Q: What does hybrid DFT (HSE06) give for Al7P4Sb3 (R3m, #160) (at the lattice parameters of Ga7P4Sb3)?
A: The calculated min. direct gap is 1.149 eV.

Q: What does r²SCAN+D3(BJ) give for BiInSe3 (R3m, #160)?
A: The calculated min. direct gap is 1.115 eV.

Task: estimate the DFT (PBEsol) result for 2H-CuAlO2 (P63/mmc).
Answer: calculated min. direct gap 2.457 eV

Q: What does HSE12+SOC give for Ag2CdPbS2Se2 (Fmm2) (+3.6% shear strain between [100] and [010]) (remark: doubtful)?
A: The calculated min. direct gap is 0.520 eV.

Q: What does DFT (r2SCAN) give for zinc-blende BeS (F-43m, #216) ((110)-plane biaxial strain: -1%)?
A: The calculated min. direct gap is 6.086 eV.

Q: What does GFN1-xTB (tight binding) give for ordered Sn0.1Si0.9 (R3m, #160) (at the lattice parameters of GeSi9) (remark: doubtful: the gap is so narrow that the bands may be crossed or inverted)?
A: The calculated min. direct gap is 0.644 eV.

Task: estimate the hybrid DFT (HSE06) result for In2CdF4 (I4/mmm, #139) ((001)-plane biaxial strain: +3.6%).
Answer: calculated min. direct gap 1.864 eV

Task: estimate the DFT (PBEsol) result for LaScIn2N4 (C2/m, #12).
Answer: calculated min. direct gap 1.843 eV

Task: estimate the DFT-LDA result for K2PbI4 (C2/m).
Answer: calculated min. direct gap 2.408 eV

Task: estimate the RS-DDH result for NaGaS2 (P-3m1, #164) (at the lattice parameters of NaAlS2).
Answer: calculated min. direct gap 3.127 eV

Q: What does MS1 give for NaMgVO4 (Cmcm)?
A: The calculated min. direct gap is 4.036 eV.

Q: What does B1WC give for MgAl2ZrO6 (P-3m1, #164)?
A: The calculated min. direct gap is 3.203 eV.

Task: estimate the DSH result for HgZn4SeTe4 (Cm, #8).
Answer: calculated min. direct gap 1.619 eV

In experiments on unstrained CrSi2 (P6222), the smallest direct gap is 0.67 eV (optical absorption).
Task: estimate the SCAN result for C40 CrSi2 (P6_222, #180) ((0001)-plane biaxial strain: -0.5%).
Answer: calculated min. direct gap 0.859 eV

Task: estimate the r²SCAN+SOC result for RbCsPtF6 (P312, #149).
Answer: calculated min. direct gap 2.963 eV

Experiment gives GeO2 (rutile, P42/mnm) a band gap of 4.6 eV (single crystal, spectroscopic ellipsometry).
Task: estimate the evGW@r²SCAN result for GeO2 (I-4).
Answer: calculated min. direct gap 7.801 eV

Q: What does DD-RSH-CAM give for Ag2WS4 (I-42m, #121) (uniaxial [100] strain of +2%)?
A: The calculated min. direct gap is 3.023 eV.

Q: What does LAK give for Pb2SnSTe2 (P3m1, #156) (at 1.5 GPa)?
A: The calculated min. direct gap is 1.187 eV.

Task: estimate the HISS+SOC result for Ga5P4Sb (R3m) (at 4.5 GPa).
Answer: calculated min. direct gap 0.781 eV

Task: estimate the HSE06+D3 result for SbSeCl (C2/m) (+1% biaxial strain in the (100) plane).
Answer: calculated min. direct gap 2.008 eV

Task: estimate the hybrid DFT (HSE06) result for Na2Bi2O2SSe (P4mm, #99) (uniaxial [001] strain of -0.75%).
Answer: calculated min. direct gap 2.066 eV

Task: estimate the DFT (r2SCAN) result for MgYScHfO6 (R3, #146) ((0001)-plane biaxial strain: -2.4%).
Answer: calculated min. direct gap 5.227 eV

Q: What does r²SCAN0 give for Al3NPAs (Imm2, #44) (uniaxial [010] strain of -1%)?
A: The calculated min. direct gap is 2.056 eV.

Task: estimate the DFT-LDA result for α-Zn2V2O7.
Answer: calculated min. direct gap 2.495 eV